C40 vanadium disilicide by PET-OMAD-S (machine-learned potential) -> volume 12 Å3/atom [experiment: volume 12.82 Å³/atom (diffraction)]
CaMn2SbBi (P3m1) by DFT-LDA -> volume 23 Å3/atom
Ga3AlO6 (R3), biaxially strained by +2% in the (0001) plane by PET-OMat-S (machine-learned potential) -> volume 10 Å3/atom
Ta2NbN3 (P-6), -2% biaxial strain in the (10-10) plane by GGA-PBEsol -> volume 11 Å3/atom
LaAlSi (I41md), biaxially strained by +1.2% in the (001) plane by SevenNet-0 (machine-learned potential) -> volume 23 Å3/atom
MgSiSb2 (Pna21) by GGA-PBE -> volume 31 Å3/atom
Sr2Sn2As3Cl3 (Cm), biaxially strained by -0.75% in the (100) plane by rev-vdW-DF2 -> volume 27 Å3/atom
MnAl2Te4 (Fmm2), biaxially strained by -1.6% in the (001) plane by MACE-MPA-0 (machine-learned potential) -> volume 32 Å3/atom
MgZnO2 (P-4m2) by r2SCAN+rVV10 -> volume 12 Å3/atom
tetragonal CsO2 (I4/mmm), at 2 GPa by r²SCAN -> volume 21 Å3/atom [experiment: CsO2 (I4/mmm) at ambient pressure: volume 24.55 Å³/atom (diffraction)]
barium manganese arsenide (I4/mmm), external pressure of 20 GPa by TPSS -> volume 17 Å3/atom
L12 hafnium trialuminide by MACE-MPA-0 (machine-learned potential) -> volume 17 Å3/atom
AuCu3-type YSn3 by r²SCAN -> volume 26 Å3/atom
CuPt-ordered GaAlAs2, external pressure of 0.5 GPa by GGA-PBE -> volume 23 Å3/atom
BC8 tin by GGA-PBE -> volume 33 Å3/atom [experiment: Sn (I41/amd): volume 27.06 Å³/atom (298 K, diffraction)]
HfZr3Mo2N6 (P-3m1), +0.5% biaxial strain in the (11-20) plane by GGA-PBEsol -> volume 11 Å3/atom